First-principles data

Crystal, Space group, System, Theory, Remark, Cell volume per atom [Å3/atom], measured
Pt3ReY2Si4, P-4m2, "biaxial ε_∥ = +4.5%, (001) plane", PET-MAD-S 1.6 (machine-learned potential), -, 17.8, -
Mn2VZrHf2Si4, Cm, uniaxial strain ε = +0.8% along [010], HSE06, -, 15.2, -
C3H12AlN, R3m, -, r²SCAN+rVV10, doubtful, 9.2, -
Ti5Pd, P4/mmm, -, EAM (force field), -, 17.5, -
Al6NiPtTi4, Imm2, "biaxial ε_∥ = +0.5%, (001) plane", r²SCAN, -, 15.1, -
AlFe6Ge, P-6m2, ferromagnetic configuration, r²SCAN, -, 12.4, -
Ni3P2, P-4m2, +2% uniaxial strain along [100], PBEsol, -, 11.9, -
PbPt8, I4/mmm, -, PBEsol, -, 15.8, -
Ni2PtCo7, P3m1, -, r²SCAN, -, 11.3, -
Fe2MnGe3, Cmmm, -, PET-OMat-S (machine-learned potential), -, 14.7, -
Al6GaNAs6, Cm, uniaxial strain ε = +1.2% along [100], PBEsol, -, 20.6, -
PdNiBe2O6, R3, -, HSE06, -, 9.3, -
ZnHgGe2P3As, P1, -, PBEsol, -, 21.6, -
GaIn4P4As, R3m, -, PBEsol, -, 24.9, -
ZnCd3S3Te, P3m1, at 1 GPa, r²SCAN, -, 25.7, -
ordered Si2.5Ge1.5C, Cm, at 6 GPa, r²SCAN, -, 15.7, -
rock-salt YN, Fm-3m, -, PBEsol, -, 14.2, volume 14.50 Å³/atom (diffraction)
Re2Mo2S5TeSe2, Pm, uniaxial strain ε = +1% along [100], r²SCAN+D3(BJ), -, 19.4, -
Y3Lu3Ta2O14, C2, -, PBEsol, -, 12.9, -
SnZnY, P63/mmc, "biaxial ε_∥ = +0.5%, (0001) plane", HSE06, -, 22.6, -
AlNb2Mo, P4/mmm, -, PBEsol, -, 16.5, -
Cu3Ga2, P-3m1, -, PET-MAD-S 1.6 (machine-learned potential), -, 14.0, -
BiNb2N6, C2/m, -, PBEsol, -, 13.6, -
Co3RuNbTa, R3m, -, MACE-MPA-0 (machine-learned potential), -, 13.5, -